Calculated properties

## ZnCuMo2O8 [P-1, no. 2], at 8 GPa
PBEsol results
theoretical VBM–CBM gap: 0.0 eV

## La2NiO4 [Cmce, no. 64]
SOGGA results
theoretical VBM–CBM gap: 0.0 eV
experiment: band gap = 4.0 eV (charge-transfer gap from optical and X-ray absorption spectra)

## CO2 [P42/mnm]
HISS results
theoretical VBM–CBM gap: 9.3 eV

## C2H7N3O2 [P-1, no. 2], +2.4% biaxial strain in the (010) plane, other dimensions held
B3LYP results
theoretical VBM–CBM gap: 5.6 eV

## CaF2-type NiSi2, +0.75% biaxial strain in the (001) plane
r2SCAN results
theoretical VBM–CBM gap: 0.0 eV

## In3Al2P2N2As [Pm], +1% uniaxial strain along [001]
HSE06 results
theoretical VBM–CBM gap: 0.0 eV

## CoNiCu3Al5 [P4mm, no. 99]
rev-vdW-DF2 results
theoretical VBM–CBM gap: 0.0 eV

## Sn4GeS4Se6 [P3m1, no. 156], +3.6% uniaxial strain along [0001], other dimensions held
HSE06+D3 results
theoretical VBM–CBM gap: 0.6 eV

## Pd6CoSi7 [P4/mmm, no. 123], on the lattice of Ni6CoSi7
HSE06 results
theoretical VBM–CBM gap: 0.0 eV

## Ta7Pd [Pm-3, no. 200]
M06-SX results
theoretical VBM–CBM gap: 0.0 eV

## Zr4TiMg5 [P4/mmm], -1% biaxial strain in the (001) plane
HSE06 results
theoretical VBM–CBM gap: 0.0 eV

## VRe [Imma, no. 74], on the lattice of VCr
BLYP results
theoretical VBM–CBM gap: 0.0 eV

## TiNiPt2AlGa [Pmm2, no. 25], Pmm2 order with 0% unlike pairs
HSE06 results
theoretical VBM–CBM gap: 0.0 eV

## AsTe [Fm-3m, no. 225]
vdW-DF3-opt2 results
theoretical VBM–CBM gap: 0.0 eV

## ScGe2GaTe5 [P3m1, no. 156]
r2SCAN+rVV10 results
theoretical VBM–CBM gap: 0.0 eV

## Pb3O4 [Pbam, no. 55], +0.5% uniaxial strain along [100]
HSE06 results
theoretical VBM–CBM gap: 2.1 eV
experiment: unstrained Pb3O4 (red lead, P42/mbc): band gap = 2.14 eV

## AsInPbCl6 [P312, no. 149], on the lattice of ScInPbCl6
PBEsol results
theoretical VBM–CBM gap: 1.8 eV

## anti-CdI2-type Ti2O [P-3m1, no. 164]
HSE06 results
theoretical VBM–CBM gap: 0.0 eV

## InSc3N4 [R3m, no. 160]
SCAN+rVV10 results
theoretical VBM–CBM gap: 2.1 eV

## CaTiPb2O6 [P4mm, no. 99], -0.75% biaxial strain in the (001) plane
r2SCAN results
theoretical VBM–CBM gap: 0.9 eV

## Ca2Ti2SnO8 [C2/m, no. 12], +3% uniaxial strain along [001]
mBEEF results
theoretical VBM–CBM gap: 3.5 eV

## Mg2Al [P2_1/m, no. 11]
HSE06 results
theoretical VBM–CBM gap: 0.0 eV

## Ga3N2As [R32, no. 155]
HSE06 results
theoretical VBM–CBM gap: 2.4 eV

## RbCaLuF6 [P-6, no. 174]
PBE0-1/3 results
theoretical VBM–CBM gap: 11.2 eV